Simulation summary

At the SevenNet-l3i5 (machine-learned potential) level, AlGaTeO₆ (P4̄2₁m) shows a volume of 10 Å³ per atom.

At the r2SCAN+D3(BJ)-ATM level, tetragonal PdBi₂ (ε_biaxial = -1.2%, strain plane (001)) shows a density of states within about 0.4 eV of the Fermi level of 0.397 states/eV per atom.

According to PBE+D3(BJ), the tantalum molybdenum sulfide TaMoS₄ (P6̄m2) (ε_biaxial = +1%, strain plane (0001)) has a density of states within about 0.4 eV of the Fermi level of 0.334 states/eV per atom.

At the GGA-PBEsol level, intermetallic Ni₃Zn (Pm3̄m) shows a lattice constant a of 3.523 Å.

According to LDA, the (001) surface plane of pyrite-type palladium diselenide (9.3-Å-thick slab) has a work function of 5.2 eV. Experimentally, PdSe2 (puckered pentagonal layered, Pbca) has a work function of 4.88 eV (film, 20 layers, Kelvin probe force microscopy).

At the r²SCAN level, the (100) surface plane of intermetallic Ru₃Pt (Imm2) (8.1-Å-thick slab) (remark: doubtful: it includes the strain energy of another functional's geometry) shows a surface energy of 3.1 J/m².

At the SevenNet-l3i5 (machine-learned potential) level, a neutral magnesium monovacancy (V_Mg) in magnesium cadmium tin oxide MgCdSn₂O₆ (R3) (40-atom supercell, elemental reference states) shows a formation energy of 7.8 eV.

According to GGA-PBEsol, a neutral phosphorus monovacancy (V_P) (next to 2 Ga and 2 In) in indium gallium aluminum phosphide In₂GaAlP₄ (Pmm2) (32-atom host supercell) has a mean outward shift of the defect site's first shell of neighbours of -0.182 Å and a largest shift of a host atom of 0.488 Å.

At the PET-OMat-S (machine-learned potential) level, Ga₆AsP₃N₂ (P1) shows an energy of mixing from Ga3P2N and Ga3As2N in the Cmc21 structure of 3.133 meV/atom.

At the GGA-PBE level, intermetallic CuAl₇ (Cmmm) shows a volume of 16 Å³ per atom.

According to GGA-PBE, calcium substituting for lanthanum (Ca_La) in lanthanum gallium aluminum oxide La₂GaAlO₆ (R3̄) (1/6 substitution) has a lattice constant a of 5.496 Å, a lattice constant c of 13.27 Å, a mean distance from the doped site to its 3 nearest neighbours of 2.392 Å and a change in volume per atom of -0.745 %.

According to LDA, a sheet of gamma-InSe (R3m) (2 layers) has a cleavage energy of 0.2 J/m².

According to SevenNet-0 (machine-learned potential), BaSi (barium monosilicide) (Cmcm) has a volume of 32 Å³ per atom. In experiments on BaSi (Cmcm), the volume is 30.97 Å³/atom (diffraction).

According to PET-MAD-S 1.6+D3(BJ) (machine-learned potential), ordered In₀.₈Ga₀.₂As (Imm2) has a formation energy of -0.4 eV per atom.

According to RPBE, the (001) surface plane of intermetallic RuCoAl₂ (P2₁) (4.7-Å-thick slab) has a density of states within about 0.2 eV of the Fermi level of 1.137 states/eV per atom.

According to GGA-PBE, AlGa₄PAs₄ (Cm) has a lattice constant a of 6.975 Å, a lattice constant b of 4.028 Å and a lattice constant c of 16.59 Å.